DFT results

1. SbGaS₂Te [Imm2]: HSE06 hybrid DFT calculated VBM–CBM gap 0.40 eV
2. Ti₃Co₃Ge₂Si [P6̄2m], biaxially strained by -1% in the (0001) plane: DFT (PBE) lattice parameter a 6.103 Å, cell parameter along the c axis 3.731 Å, crystallographic density Dx 6.813 g/cm^3, mean distance to the closest neighbouring atom 2.447 Å, shortest Ti nearest-neighbour distance 2.604 Å, d_max from Ti to its first coordination shell 3.148 Å
3. MoAl₅ [P6₃22]: LAK density of states N(E) averaged over approximately EF ± 0.4 eV 0.171 states/eV per atom
4. tetragonal ZrOS [P4/nmm]: DFT-LDA mean atomic volume 13.2 A^3/atom; vs measured: ZrOS (P213): volume 15.40 Å³/atom (diffraction)
5. GaAlAs2 [P3m1]: r2SCAN meta-GGA mean atomic volume 22.8 A^3/atom
6. Ti₂RuAl [P4/mmm]: DFT (PBE) density of states N(E) averaged over approximately EF ± 0.2 eV 1.023 states/eV per atom, mean magnitude of the group velocity on the Fermi surface 2.145 10⁵ m/s, Drude plasma energy ħω_p averaged over directions 3.539 eV, ωp (basal plane) 3.793 eV, Drude plasma frequency for light polarized along c 2.967 eV, direction-averaged resistivity scaling figure of merit (ρ0λ) 11.08 10⁻¹⁶ Ω m²
7. C15 ZrCo₂ [Fd3̄m], in the ferromagnetic phase: PW91 net magnetic moment μ 0.00 μB per atom
8. CoCu₃ [Cmmm], [100] axis strained uniaxially by +2%: DFT (PBEsol) mean atomic volume 11.2 A^3/atom
9. GdFe₄C [P6/mmm]: PBE+U maximum local spin moment 7.070 μB
10. ordered Mg₀.₇₅Zn₀.₂₅O [Pm3̄m]: PBEsol+D3(BJ) calculated VBM–CBM gap 2.06 eV
11. CaH12O6Cl2 [P321]: SevenNet-l3i5 (machine-learned potential) mean atomic volume 10.4 A^3/atom; vs measured: volume 10.12 Å³/atom (diffraction)
12. Sr₂MnFeO₆ [P4/mmm], biaxially strained by -1.6% in the (100) plane: PW91 density of states N(E) averaged over approximately EF ± 0.2 eV 0.223 states/eV per atom, electron spin polarization in an energy window around EF 46.96 %, maximum local spin moment 3.046 μB, strain energy 6.536 meV per atom, ⟨σ∥⟩ (tension positive) -5.800 GPa
13. WC-type HfN: r2SCAN meta-GGA density of states N(E) averaged over approximately EF ± 0.2 eV 0.763 states/eV per atom, mean magnitude of the group velocity on the Fermi surface 3.414 10⁵ m/s, energy difference ΔE vs. the rock salt (B1) structure 407.6 meV per atom
14. rhombohedral Sb₂Se₃: PBE+D3 lowest ω_opt(Γ) (< 0 if imaginary) 54.07 cm^-1
15. SnSi7C8 [P3m1]: r2SCAN meta-GGA mean atomic volume 11.0 A^3/atom
16. CdSnN₂ [P4̄m2]: PET-OMat-S (machine-learned potential) lowest ω_opt(Γ) (< 0 if imaginary) 97.80 cm^-1
17. HfTi₂Ni₂Si₃ [Pm]: vdW-DF ΔEf -0.34 eV atom⁻¹
18. Y3Si6N11 [P4bm], at 4.5 GPa: GFN1-xTB (tight binding) (remark: doubtful) harmonic mean of the directional hole effective masses 3.450 m₀
19. CsCu₂Cl₃ [Cmcm]: PET-OMat-S (machine-learned potential) mean atomic volume 27.8 A^3/atom; vs measured: volume 26.32 Å³/atom (diffraction)
20. Mg2CdZnS4 [I-42m], -2.4% biaxial strain in the (001) plane: DFT (PBE) static k value 8.0
21. ordered Sc₀.₅In₀.₅N [R3̄m], biaxially strained by -2% in the (0001) plane: DFT (PBE) static k value 41.1
22. SnGe₃Si₂N₈ [Pm], +1% equibiaxial strain in (001), other strain components zero: DFT (PBE) strain energy 2.139 meV per atom, ⟨σ∥⟩ (tension positive) 3.301 GPa
23. TaMo2S4TeSe, sheet: revPBE density of states N(E) averaged over approximately EF ± 0.2 eV 0.373 states/eV per atom
24. FeAs₂ [Pnnm]: GW (G₀W₀@PBE) calculated minimum direct energy gap 0.609 eV